PdNiAu2Sn4 (P-3m1) | SevenNet-l3i5 (machine-learned potential) | mean atomic volume: 21.2 Å^3/atom
ScRh6C2S2 (Pm), +2% biaxial strain in the (100) plane | GGA-PBEsol | mean atomic volume: 13.1 Å^3/atom
Fe3GaBi (R-3m), biaxial ε∥ = -1.6%, (0001) plane | GGA-PBE | mean atomic volume: 15.1 Å^3/atom
PtNiSi2 (Pmn21) | CHGNet 0.3.0 (machine-learned potential) | mean atomic volume: 13.9 Å^3/atom
Ta2W3N5 (Cm) | MACE-MPA-0 (machine-learned potential) | mean atomic volume: 10.3 Å^3/atom
Pb3ZrTi2O9 (Cmmm), external pressure of 6 GPa | MACE-MPA-0 (machine-learned potential) | mean atomic volume: 12.9 Å^3/atom
Ag6InSn (P4/mmm), biaxial ε∥ = -4.5%, (001) plane | r²SCAN+D3(BJ) | mean atomic volume: 17.6 Å^3/atom
AuGaCl4 (C2/m) | PBE+D3(BJ) | mean atomic volume: 23.4 Å^3/atom
GdYBi2 (R-3m) | GGA-PBE | mean atomic volume: 32.3 Å^3/atom
LaCr2B6 (Immm) | SevenNet-l3i5 (machine-learned potential) | mean atomic volume: 9.6 Å^3/atom
InTlAlAs3 (Cm) | PET-OMat-S (machine-learned potential) | mean atomic volume: 28.1 Å^3/atom
IrCuAl6 (P-6m2), external pressure of 1.5 GPa | RPBE | mean atomic volume: 15.7 Å^3/atom
Re3B (Cmcm), external pressure of 6 GPa | GGA-PBE | mean atomic volume: 12.3 Å^3/atom; vs experiment: Re3B (Cmcm) at ambient pressure: volume 12.21 Å³/atom (diffraction)
SrTi2SnS6 (P4/mmm), at 4 GPa | vdW-DF | mean atomic volume: 21.5 Å^3/atom
Na2AgAsI6 (Fm-3m), external pressure of 2 GPa | WC | mean atomic volume: 35.2 Å^3/atom
CdHgSeTe (P3m1), -1.5% [0001] uniaxial strain | GGA-PBE | mean atomic volume: 33.0 Å^3/atom